stannite-type silver zinc tin sulfide | HSE06 hybrid DFT | calculated smallest direct gap 1.40 eV | density 4.72 g/cm^3 | energy above the convex hull of competing phases 19 meV per atom [observed: Ag2ZnSnS4 (pirquitasite, I-4): density 4.822 g/cm³ (calculated from X-ray cell, X-ray diffraction)]
cubic PZO | HSE06 hybrid DFT | calculated smallest direct gap 3.48 eV | density 8.06 g/cm^3 | energy above the convex hull of competing phases 100 meV per atom [observed: density 7.9826 g/cm³ (cubic perovskite, 520 K, X-ray density from lattice constant)]
SrAl(HAsO4)(AsO4)·2H2O (P21) | HSE06 hybrid DFT | calculated smallest direct gap 5.86 eV
HoLiO<sub>8</sub>W<sub>2</sub> (P2/c, #13) | HSE06 hybrid DFT (remark: 4f levels left out) | calculated smallest direct gap 5.21 eV | calculated band gap with SOC 5.04 eV
AsBiCa<sub>3</sub> (Pmmn, #59) | HSE06 hybrid DFT | calculated smallest direct gap 1.17 eV | calculated band gap with SOC 0.90 eV
CrLi<sub>4</sub>O<sub>5</sub> (P-1, #2) | HSE06 hybrid DFT | calculated smallest direct gap 2.59 eV
Ba<sub>2</sub>Nb<sub>2</sub>O<sub>10</sub>Te (Pbca, #61) | HSE06 hybrid DFT | calculated smallest direct gap 5.02 eV
calcium indate (Pnma, #62) | HSE06 hybrid DFT | calculated smallest direct gap 3.58 eV | calculated band gap with SOC 3.57 eV | density 6.31 g/cm^3 | energy above the convex hull of competing phases 9 meV per atom [observed: band gap 3.2 eV (powder, approximate, RuO2-loaded photocatalyst)]
magnesium selenite (Pnma, #62) | HSE06 hybrid DFT | calculated smallest direct gap 5.92 eV
BeCdSi2P4 (I-4) | HSE06 hybrid DFT | calculated smallest direct gap 2.07 eV | calculated band gap with SOC 2.02 eV
O<sub>9</sub>ScV<sub>3</sub> (P2<sub>1</sub>/m, #11), spin-restricted | HSE06 hybrid DFT | calculated smallest direct gap 1.95 eV | density 4.36 g/cm^3
MgO<sub>6</sub>Sr<sub>2</sub>Te (C2/m, #12) | HSE06+D3 | calculated smallest direct gap 5.02 eV | calculated band gap with SOC 5.02 eV | density 5.84 g/cm^3 | energy above the convex hull of competing phases -73 meV per atom
KSb<sub>2</sub>Se<sub>4</sub> (P-1, #2) | HSE06 hybrid DFT | calculated smallest direct gap 2.01 eV | calculated band gap with SOC 1.60 eV
Ba<sub>2</sub>Sn (Pnma, #62) | HSE06 hybrid DFT | calculated smallest direct gap 0.37 eV
chalcopyrite As<sub>2</sub>MgSn (I-42d, #122) | HSE06 hybrid DFT | calculated smallest direct gap 1.30 eV | calculated band gap with SOC 1.22 eV
SiSe (C2/m) | HSE06 hybrid DFT | calculated smallest direct gap 0.66 eV | calculated band gap with SOC 0.31 eV
double perovskite Ca<sub>2</sub>NiO<sub>6</sub>W | r²SCAN+U | calculated smallest direct gap 3.44 eV | calculated band gap with SOC 3.31 eV
LuO<sub>40</sub>Sc<sub>15</sub>Sr<sub>16</sub> (Cm, #8) | HSE06 hybrid DFT | calculated smallest direct gap 5.44 eV | calculated band gap with SOC 5.33 eV
famatinite-type In<sub>0.75</sub>Ga<sub>0.25</sub>As | HSE06 hybrid DFT | calculated smallest direct gap 0.61 eV [observed: In0.75Ga0.25As (alloy, F-43m): band gap 0.57 eV (12 K, band-to-band photoluminescence peak)]
O<sub>5</sub>Sc<sub>2</sub>Zr (Pnma, #62) | HSE06 hybrid DFT | calculated smallest direct gap 4.59 eV | calculated band gap with SOC 4.59 eV
Ga<sub>4</sub>Sb<sub>2</sub>SeSn (I-42m, #121) | HSE06 hybrid DFT | calculated smallest direct gap 0.66 eV
perovskite sodium antimonate | HSE06 hybrid DFT | calculated smallest direct gap 3.02 eV | calculated band gap with SOC 3.03 eV [observed: NaSbO3 (ilmenite, R-3): band gap 3.6 eV]
CaGa4O7 (C2/c) | HSE06 hybrid DFT | calculated smallest direct gap 4.45 eV | calculated band gap with SOC 4.45 eV | density 4.38 g/cm^3 | energy above the convex hull of competing phases -21 meV per atom
magnesium hydroxyfluoride (Pnma, #62) | HSE06 hybrid DFT | calculated smallest direct gap 6.93 eV